Task: estimate the r²SCAN result for Ag<sub>2</sub>ZnS<sub>4</sub>C<sub>4</sub>N<sub>4</sub> in C2/c.
Answer: elastic stiffness constant C<sub>11</sub> 43.1 GPa, elastic stiffness constant C<sub>12</sub> 17.1 GPa, elastic stiffness constant C<sub>13</sub> 7.8 GPa, elastic stiffness constant C<sub>22</sub> 21.3 GPa, elastic stiffness constant C<sub>23</sub> 5.6 GPa and elastic stiffness constant C<sub>33</sub> 11.9 GPa

Q: What does r2SCAN+rVV10 give for Sr3Au4Sb4 in Immm?
A: The density of electronic states at ε<sub>F</sub> is 0.29 per eV per atom.

Q: What does r2SCAN+rVV10 give for PaIn<sub>2</sub>PbBr<sub>8</sub> in P2/m?
A: The average electron effective mass is 11.00 m_0.

Q: What does r2SCAN+rVV10 give for C9H18N2O3S in P21?
A: The principal EFG component V<sub>zz</sub> at the S site is 3.60 ×10²¹ V/m², the asymmetry parameter of the electric field gradient at S is 0.64, the magnitude of C<sub>Q</sub>(S) is 6.04 MHz and the max. NQR freq. (S) is 3.22 MHz.

Q: What does r²SCAN give for WIrO<sub>6</sub> in P2<sub>1</sub>/c?
A: The principal EFG component V<sub>zz</sub> at the W site is -1.30 ×10²¹ V/m² and the asymmetry parameter of the electric field gradient at W is 0.44.

Task: estimate the r2SCAN+rVV10 shifted to the HSE06 gap result for Na3GdCl6 in R3.
Answer: direct absorption edge (α = 1 μm⁻¹) 6.64 eV, calculated onset energy in excess of the band gap E<sub>g</sub> 0.17 eV, direct absorption edge (α = 10 μm⁻¹) 6.75 eV, 589 nm absorption coefficient due to k-conserving transitions 0.00 per μm and maximum theoretical PV efficiency for a 0.5-micrometer-thick absorber (direct absorption only) 0.0 %

Task: estimate the r2SCAN+rVV10 result for K<sub>5</sub>Fr<sub>2</sub>O<sub>2</sub>Br<sub>3</sub> in I4/mmm.
Answer: formation energy from the elements -1.61 eV/atom

Task: estimate the r²SCAN result for CsSF<sub>5</sub> in P2<sub>1</sub>/m.
Answer: volume per atom 18.7 Å3/atom

Task: estimate the HSE06 result for β-Li3PO4 in Pmn21.
Answer: calculated direct gap E<sub>g</sub>^dir 8.13 eV and calculated E<sub>gap</sub> with SO coupling 8.01 eV
Experiment gives Li3PO4 (Pnma) an optical gap of 8.16 eV (single crystal, 293 K, optical absorption edge at K = 100 cm-1) and an optical gap of 8.37 eV (single crystal, 78 K, optical absorption edge at K = 100 cm-1).

Task: estimate the r²SCAN result for Ni<sub>4</sub>TiZr<sub>2</sub>As<sub>4</sub> in Pm.
Answer: principal EFG component V<sub>zz</sub> at the Ti site -3.57 ×10²¹ V/m², asymmetry parameter of the electric field gradient at Ti 0.94, magnitude of C<sub>Q</sub>(Ti) 21.3 MHz and max. NQR freq. (Ti) 4.13 MHz

Q: What does r²SCAN give for AuLiO<sub>2</sub> in I4<sub>1</sub>22?
A: The magnitude of C<sub>Q</sub>(O) is 8.97 MHz and the max. NQR freq. (O) is 2.47 MHz.

Q: What does r2SCAN+rVV10 give for C<sub>6</sub>H<sub>12</sub>N<sub>2</sub>O<sub>7</sub>Te in P-1?
A: The occupation n_2p per N atom is 3.9, the band center ε_2p − E<sub>VBM</sub> of occupied N states is -4.30 eV, the occupation n_5s per Te atom is 0.8, the band center ε_5s − E<sub>VBM</sub> of occupied Te states is -10.47 eV, the occupation n_5p per Te atom is 1.4 and the band center ε_5p − E<sub>VBM</sub> of occupied Te states is -6.12 eV.

Task: estimate the r2SCAN+rVV10 result for Ti<sub>2</sub>Gd<sub>2</sub>O<sub>5</sub>Te<sub>2</sub> in I4/mmm.
Answer: average net Bader charge per Gd atom 1.89 e, average net Bader charge per Ti atom 2.28 e, average net Bader charge per O atom -1.25 e and average net Bader charge per Te atom -1.04 e

Q: What does r²SCAN give for SnNbHf in I4mm?
A: The reflectance at 450 nm is 52 %, the reflectance at 550 nm is 51 %, the reflectance at 633 nm is 53 % and the reflectance at 650 nm is 54 %.

Task: estimate the r2SCAN+U shifted to the HSE06 gap result for MnBO<sub>3</sub> in R-3.
Answer: refractive index for 589 nm light polarised normal to the c axis 2.54 and refractive index n in the crystallographic c direction at λ = 589 nm 3.28

Task: estimate the r²SCAN result for Al<sub>2</sub>Co in P4/mmm.
Answer: average net Bader charge per Co atom -3.32 e and average net Bader charge per Al atom 1.66 e

Task: estimate the HSE06 result for CaSbF5 in Pbcm.
Answer: calculated direct gap E<sub>g</sub>^dir 6.26 eV, calculated E<sub>gap</sub> with SO coupling 6.10 eV and calculated direct band gap with SOC 6.21 eV

Q: What does r²SCAN give for BaZnGa in P-6m2?
A: The Fermi-level DOS projected onto Ba 5d orbitals (per eV per Ba atom) is 0.64, the Fermi-level DOS projected onto Zn 3d orbitals (per eV per Zn atom) is 0.016, the Fermi-level DOS projected onto Ga 4s orbitals (per eV per Ga atom) is 0.029 and the Fermi-level DOS projected onto Ga 4p orbitals (per eV per Ga atom) is 1.19.

Q: What does r²SCAN give for Zr<sub>2</sub>HfMg<sub>3</sub>N<sub>6</sub> in C2/m?
A: The Hf–N nearest-neighbor distance is 2.20 Å, the Zr–N nearest-neighbor distance is 2.22 Å and the Mg–N nearest-neighbor distance is 2.27 Å.

Task: estimate the r²SCAN result for PtMgY in Pnma.
Answer: principal EFG component V<sub>zz</sub> at the Y site 4.30 ×10²¹ V/m², asymmetry parameter of the electric field gradient at Y 0.08, principal EFG component V<sub>zz</sub> at the Mg site -0.94 ×10²¹ V/m², asymmetry parameter of the electric field gradient at Mg 0.11, magnitude of C<sub>Q</sub>(Mg) 4.53 MHz and max. NQR freq. (Mg) 1.36 MHz

Q: What does r²SCAN give for HfDy<sub>2</sub>Li<sub>2</sub>S<sub>6</sub> in C2/m (remark: 4f levels left out)?
A: The ΔE<sub>hull</sub> is 17 meV atom⁻¹, the mass density is 4.97 g/cm³ and the spin-orbit-corrected formation energy per atom is -2.021 eV/atom.

Q: What does r²SCAN give for Sc2InN in Cmcm?
A: The elastic stiffness constant C<sub>11</sub> is 234 GPa, the elastic stiffness constant C<sub>12</sub> is 43.2 GPa, the elastic stiffness constant C<sub>13</sub> is 55.8 GPa, the elastic stiffness constant C<sub>22</sub> is 171 GPa, the elastic stiffness constant C<sub>23</sub> is 66.0 GPa and the elastic stiffness constant C<sub>33</sub> is 237 GPa.

Task: estimate the r²SCAN result for Ba2MnS3F2 in Pnma.
Answer: shear elastic modulus 12.1 GPa, E-modulus 33.3 GPa, Poisson coefficient 0.37, mass density 4.24 g/cm³, hydrostatic bulk modulus 42.0 GPa and universal anisotropy index (5G_V/G<sub>R</sub> + K<sub>V</sub>/K<sub>R</sub> − 6) 3.2

Q: What does r²SCAN give for Zn<sub>4</sub>Au<sub>3</sub>RhLa<sub>2</sub> in P-4m2?
A: The volume-normalized absorption cross section of a small nanosphere in water (400–700 nm) is 22 μm²/μm³ and the volume-normalized absorption cross section of a small nanosphere in water (700–1350 nm) is 5.0 μm²/μm³.

Q: What does r2SCAN+rVV10 give for RbHC<sub>4</sub>O<sub>4</sub>Cl<sub>6</sub> in C2/c?
A: The m<sub>dh</sub>* is 4.8 m_0, the N<sub>v</sub> at 300 K is 2.6e+20 cm^-3 and the energy separation ΔE to the next valence band is 0.03 eV.

Task: estimate the r²SCAN result for NbNa<sub>2</sub>FrO<sub>4</sub> in I-42m.
Answer: energy separation ΔE to the next valence band 0.00 eV

Task: estimate the r²SCAN result for Mo<sub>3</sub>HfCs<sub>2</sub>O<sub>12</sub> in C2/c.
Answer: average electron effective mass 2.30 m_0

Q: What does r²SCAN give for Y<sub>3</sub>Ce<sub>2</sub>LaS<sub>6</sub> in C2/m?
A: The magnetic moment is 0.00 μB per atom.

Q: What does r²SCAN give for AlCoTa<sub>4</sub> in P4/mcc?
A: The DOS at E<sub>F</sub> with SOC is 0.94 per eV per atom and the SOC-corrected cohesive energy is 6.59 eV/atom.

Task: estimate the r²SCAN result for Zn<sub>3</sub>Ni<sub>6</sub>Co in P2<sub>1</sub>/m.
Answer: magnetic moment 0.40 μB per atom

Task: estimate the r²SCAN result for BiCo<sub>6</sub>Sc<sub>12</sub> in Im-3.
Answer: formation energy from the elements -0.26 eV/atom

Task: estimate the r²SCAN result for CoCr<sub>3</sub>B<sub>3</sub> in Cmcm (remark: metallic, and in good metals electrons carry most of the heat).
Answer: ratio of bulk modulus to shear modulus 1.16, longitudinal speed of sound 8.37 km s⁻¹, transverse sound velocity 5.30 km s⁻¹, average elastic wave velocity v<sub>m</sub> 5.83 km s⁻¹, T<sub>D</sub> 845 K and theoretical minimum κ<sub>L</sub> 2.5 W/m-K